With DFT (PBEsol), we obtain for Ta<sub>2</sub>MoN<sub>3</sub> (space group R32, No. 155) (uniaxial strain ∥ [0001]: -1%) a N(E) within ~0.2 eV of E<sub>F</sub> of 0.378 states/eV per atom, an E<sub>strain</sub> of 2.309 meV/atom and a uniaxial normal stress (compression negative) of -6.989 GPa. In the lab, SiC (4H, P63mc) shows a thermal conductivity of 4.9 W/(cm K), or 490 W/(m K) (very high purity, lightly n-type) and a thermal conductivity of 345 W/(m K) (single crystal, along c, 300 K, semi-insulating). In the lab, SiC (6H, P63mc) shows a thermal conductivity of 490 W/(m K) (single crystal, in the basal plane, 300 K, high purity). With PET-MAD-S 1.6 (machine-learned potential), we obtain for SiC (space group P42/mnm) a mean κ<sub>lat</sub> (T = 300 K) of 374.9 W/(m·K), an in-plane (⊥ c) lattice thermal conductivity at 300 K of 320.8 W/(m·K), a lattice contribution to the c-axis thermal conductivity at 300 K of 483.2 W/(m·K) and an average κ<sub>L</sub> at 300 K (isotopically pure) of 406.2 W/(m·K). With DFT (r2SCAN), we obtain for ordered In<sub>2</sub>CS<sub>0.5</sub>Se<sub>0.5</sub> (space group I-4, No. 82) a V/N of 21.4 Å^3/atom. Calculations on In<sub>2</sub>ScAlO<sub>6</sub> (space group R-3, No. 148) with DFT (r2SCAN) yield a direction-averaged hole mass m<sub>h</sub> (harmonic mean) of 2.139 m0. Calculations on ScIrRhAl (space group I-4m2, No. 119) with DFT (r2SCAN) yield a calculated energy band gap of 0.00 eV. With PET-MAD-S 1.6 (machine-learned potential), we obtain for La2Zn3Ge (space group Pmm2) a B<sub>0</sub> of 62 GPa. Calculations on TeBr<sub>3</sub> (space group Cm, No. 8) (pressurized to 1.5 GPa) with HSE06+D3 yield a calculated energy band gap of 2.89 eV. Calculations on CaIrP (space group P-6m2, No. 187) with OFR2 yield an E<sub>form</sub> of -0.92 eV atom⁻¹. Experiment gives CaTaN2 (R-3m) a formation enthalpy of -643.7 kJ/mol (powder, high-temperature oxide melt drop solution calorimetry). With DFT (r2SCAN), we obtain for CaTaN<sub>2</sub> (space group R-3m, No. 166) an E<sub>form</sub> of -1.43 eV atom⁻¹. With DFT (PBEsol), we obtain for Y<sub>3</sub>ZnAl<sub>2</sub> (space group P4/mmm, No. 123) a lowest Γ-point phonon frequency excluding acoustic modes (imaginary reported as negative) of 96.78 cm^-1, a phonon-limited basal-plane resistivity at 300 K of 34.02 μΩ·cm, a c-axis ρ<sub>e</sub>-ph at 300 K of 42.41 μΩ·cm, a total EPC strength λ of 0.292 and an electronic mean free path at T = 300 K of 7.091 nm. Calculations on TaTiSi<sub>4</sub> (space group C2/m, No. 12) with hybrid DFT (HSE06) yield a N(E) within ~0.2 eV of E<sub>F</sub> of 0.362 states/eV per atom. With HISS, we obtain for CdPbSSe (space group P3m1, No. 156) a CBM effective mass of 0.72 m0. Calculations on Sr<sub>2</sub>OsO<sub>6</sub> (space group P-3, No. 147) with hybrid DFT (HSE06) (remark: doubtful) yield a CBM effective mass of 0.96 m0. Calculations on ordered Sn<sub>0.5</sub>Ge<sub>0.25</sub>Si<sub>0.25</sub> (space group Pmm2, No. 25) with SevenNet-0 (machine-learned potential) (remark: doubtful: it relaxed to a cell whose proportions differ from the given one's by over 8%) yield a Hill shear modulus of 13.20 GPa, a Young's modulus E in the Hill approximation of 36.25 GPa, a Poisson's ratio from the Hill-averaged bulk and shear moduli of 0.373, a H<sub>V</sub> (empirical estimate) of 1.993 GPa, a longitudinal wave velocity of the polycrystalline aggregate of 3.626 km s⁻¹ and an aggregate shear-wave velocity V<sub>S</sub> of 1.631 km s⁻¹. Calculations on SrCaNH (space group R3m) with TPSS yield an E<sub>form</sub> of -0.75 eV atom⁻¹. Calculations on WPt (space group Pmma, No. 51) with hybrid DFT (HSE06) yield a N(E) within ~0.4 eV of E<sub>F</sub> of 0.409 states/eV per atom, a Hill shear modulus of 172.7 GPa, a Young's modulus E in the Hill approximation of 441.6 GPa, a largest normal-mode wavenumber at the simulation cell's Brillouin-zone center of 193.9 cm^-1, a Poisson's ratio from the Hill-averaged bulk and shear moduli of 0.279 and a longitudinal wave velocity of the polycrystalline aggregate of 5.198 km s⁻¹. Calculations on Cs2Rb2TlBr5 (space group C2) with DFT (PBEsol) yield a mean nearest-neighbour (NN) distance of cesium for a coordination number of 6 of 3.531 Å and a mean nearest-neighbour (NN) distance of rubidium for a coordination number of 6 of 3.453 Å. With DFT (r2SCAN), we obtain for LiMgP (space group P6<sub>3</sub>mc, No. 186) (remark: doubtful) a CBM effective mass of 0.52 m0. Calculations on MoCu<sub>2</sub>Al (space group P4/mmm, No. 123) with DFT (r2SCAN) yield a ρ<sub>calc</sub> of 7.821 g cm⁻³, a mean NN distance of 2.625 Å, a cell length a of 3.712 Å, a c of 3.853 Å and a mean bond length between the Mo site and its 12 nearest neighbours of 2.658 Å. When BN (hexagonal (layered), P63/mmc) is measured, the smallest direct gap is 6.42 eV (film, 300 K, photocurrent excitation spectroscopy). With hybrid DFT (HSE06), we obtain for h-boron nitride (space group P6<sub>3</sub>/mmc, No. 194) (uniaxial strain ∥ [1-100]: +1.5%) a calculated smallest direct gap of 5.950 eV. Calculations on Cs<sub>3</sub>OI (space group Pm-3m, No. 221) (using the Rb<sub>3</sub>OI cell parameters) with DFT (r2SCAN) yield a lowest Γ-point phonon frequency excluding acoustic modes (imaginary reported as negative) of -93.42 cm^-1. With hybrid DFT (HSE06), we obtain for Cu2Al2SeS3 (space group C2) a shortest Se nearest-neighbour distance of 2.380 Å and a d<sub>max</sub> from Se to its first coordination shell of 2.455 Å. With hybrid DFT (HSE06), we obtain for In<sub>2</sub>AlGaNSb<sub>3</sub> (space group Pmm2, No. 25) an E<sub>form</sub> of 0.04 eV atom⁻¹. Calculations on ScPd<sub>2</sub>Au (space group P4/mmm, No. 123) with DFT (PBEsol) yield a B<sub>0</sub> of 169 GPa. Calculations on Ba<sub>4</sub>FeCoO<sub>6</sub> (space group C2/m, No. 12) with HISS yield a Hill shear modulus of 43.73 GPa, a Young's modulus E in the Hill approximation of 114.0 GPa, a largest normal-mode wavenumber at the simulation cell's Brillouin-zone center of 543.2 cm^-1, a highest spin magnetic moment among all atomic sites of 3.508 μ_B, an excess enthalpy over a mechanical mixture of Immm Ba<sub>2</sub>FeO<sub>3</sub> and Immm Ba<sub>2</sub>CoO<sub>3</sub> of -9.659 meV/atom and a Poisson's ratio from the Hill-averaged bulk and shear moduli of 0.303. Calculations on CsNa<sub>2</sub>LaBr<sub>6</sub> (space group R3, No. 146) with PET-OMat-S (machine-learned potential) yield a lowest Γ-point phonon frequency excluding acoustic modes (imaginary reported as negative) of 31.92 cm^-1. Calculations on YPt<sub>5</sub>Te (space group P4/mmm, No. 123) with DFT (r2SCAN) yield an electrical resistivity at 300 K of 35.2 μΩ·cm. With PET-MAD-S 1.6 (machine-learned potential), we obtain for K<sub>2</sub>Pt<sub>3</sub>Te<sub>4</sub> (space group Fmmm, No. 69) an E<sub>form</sub> of -0.66 eV atom⁻¹. With DFT (PBEsol), we obtain for Li<sub>2</sub>MgBr<sub>4</sub> (space group Cmmm, No. 65) a lowest Γ-point phonon frequency excluding acoustic modes (imaginary reported as negative) of 69.84 cm^-1. Calculations on solid hydrogen peroxide (HO) (space group P41212) (+2.4% biaxial strain in the (110) plane) with r2SCAN+D3(BJ) yield an E<sub>strain</sub> of 1.186 meV/atom and an average in-plane stress (σ<sub>xx</sub> + σ<sub>yy</sub>)/2 (tensile > 0) of 0.991 GPa. With DFT (LDA), we obtain for ordered CaGa<sub>0.5</sub>Al<sub>0.5</sub> (space group Cmcm, No. 63) a V/N of 23.0 Å^3/atom. With DFT (r2SCAN), we obtain for ordered In<sub>0.5</sub>Al<sub>0.5</sub>Sb (space group P3m1, No. 156) ((0001) plane strained biaxially by -2.25%) (remark: without LO-TO splitting) a maximum zone-center phonon frequency (no LO-TO splitting) of 316 cm^-1.